Computed values

* trigonal AlTa (P3m1), using the AlW cell parameters: DFT-PBEsol density of states N(E) averaged over approximately E_F ± 0.2 eV 0.717 states/eV per atom
* rock salt indium nitride: DFT-PBE average volume per atom 13 Å³/atom; vs expt.: InN (P63mc): volume = 15.39 Å³/atom (diffraction)
* alpha-boron (R-3m), [1-100] axis strained uniaxially by +3%: PBE0@PBE calculated band gap E_g 2.7 eV; vs expt.: unstrained B (β (rhombohedral), R-3m): band gap = 1.6 eV
* rhombohedral ordered ZnS0.5Se0.5 (R3m): DFT-PBE (remark: doubtful) ε_s 10